With DFT (PBEsol), we obtain for ordered In₀.₅Ga₀.₅As₀.₅Sb₀.₅ (space group Pmm2, orthorhombic) (-0.8% biaxial strain in the (100) plane) a lattice constant a of 4.310 angstrom, a unit-cell parameter b of 4.292 angstrom, a c of 6.076 angstrom, a density ρ of 5.633 g/cc, an average distance from each atom to its closest neighbor of 2.574 angstrom and a minimum distance from Sb to its nearest neighbors of 2.622 angstrom.
With DFT (PBEsol), we obtain for ZrTiO4 (space group Cm) (-1.6% uniaxial strain along [010]) a lattice constant a of 12.88 angstrom, a unit-cell parameter b of 3.803 angstrom, a c of 6.806 angstrom, a density ρ of 4.242 g/cc, an average distance from each atom to its closest neighbor of 1.907 angstrom and a minimum distance from O to its nearest neighbors of 1.739 angstrom. Experiment gives unstrained ZrTiO4 (orthorhombic, Pbcn) a density of 5.15 g/cm³ (theoretical density from unit cell).
Calculations on AgNa₅F₆ (space group P2/m, monoclinic) with DFT (PBE) yield a lattice constant a of 5.837 angstrom, a unit-cell parameter b of 3.344 angstrom, a c of 8.300 angstrom, a density ρ of 3.453 g/cc, an average distance from each atom to its closest neighbor of 2.345 angstrom and a conventional unit cell angle β of 90.70 deg.
With DFT (PBE), we obtain for Ga5PAs4 (space group R3m) (+2% biaxial strain in the (0001) plane) a lattice constant a of 4.111 angstrom, a c of 48.94 angstrom, a density ρ of 4.723 g/cc, an average distance from each atom to its closest neighbor of 2.468 angstrom, a minimum distance from P to its nearest neighbors of 2.391 angstrom and a longest P–neighbour distance in the first coordination sphere of 2.481 angstrom.
With DFT (PBEsol), we obtain for Ti₃Zr₄N₇ (space group C2/m, monoclinic) (+2% biaxial strain in the (001) plane) a lattice constant a of 13.94 angstrom, a unit-cell parameter b of 3.179 angstrom, a c of 7.568 angstrom, a density ρ of 6.504 g/cc, an average distance from each atom to its closest neighbor of 2.187 angstrom and a minimum distance from Ti to its nearest neighbors of 2.132 angstrom.
Calculations on AgPtMo₂ (space group Pmm2, orthorhombic) (-1.2% uniaxial strain along [010]) with DFT (LDA) yield a lattice constant a of 2.703 angstrom, a unit-cell parameter b of 4.432 angstrom, a c of 4.978 angstrom, a density ρ of 13.78 g/cc, an average distance from each atom to its closest neighbor of 2.693 angstrom and a minimum distance from Ag to its nearest neighbors of 2.703 angstrom.
Calculations on AlNO₄ (space group I4̄, tetragonal) with DFT (PBEsol) yield a lattice constant a of 4.531 angstrom, a c of 6.376 angstrom, a density ρ of 2.663 g/cc and an average distance from each atom to its closest neighbor of 1.441 angstrom.
Calculations on Ni₅PtFe₂ (space group P4/mmm, tetragonal) (-0.5% uniaxial strain along [001]) with DFT (PBEsol) yield a lattice constant a of 3.580 angstrom, a c of 7.035 angstrom, a density ρ of 11.06 g/cc, an average distance from each atom to its closest neighbor of 2.476 angstrom, a minimum distance from Ni to its nearest neighbors of 2.457 angstrom and a longest Ni–neighbour distance in the first coordination sphere of 2.563 angstrom.
Calculations on Cr₅Sm₃GeO₁₄ (space group P3, trigonal) with PBE+U yield a lattice constant a of 8.006 angstrom and a c of 5.340 angstrom.
With PBE+D3(BJ), we obtain for HfSeTe (space group P3m1, trigonal) a lattice constant a of 3.798 angstrom, a c of 6.381 angstrom, a density ρ of 8.020 g/cc and an average distance from each atom to its closest neighbor of 2.735 angstrom.
With DFT (PBEsol), we obtain for tantalum arsenide (space group I4₁md, tetragonal) (+1.5% biaxial strain in the (110) plane) a lattice constant a of 3.448 angstrom, a c of 11.78 angstrom, a density ρ of 12.14 g/cc, an average distance from each atom to its closest neighbor of 2.601 angstrom, a minimum distance from As to its nearest neighbors of 2.601 angstrom and a longest As–neighbour distance in the first coordination sphere of 2.649 angstrom. Measurements on unstrained TaAs (tetragonal I4_1md, I41md) find a = 3.438, c = 11.648 Å (300 K, synchrotron powder XRD).
Calculations on Cd4CrAlO7 (space group P63/mmc) with PBE+U yield a lattice constant a of 3.388 angstrom and a c of 36.42 angstrom.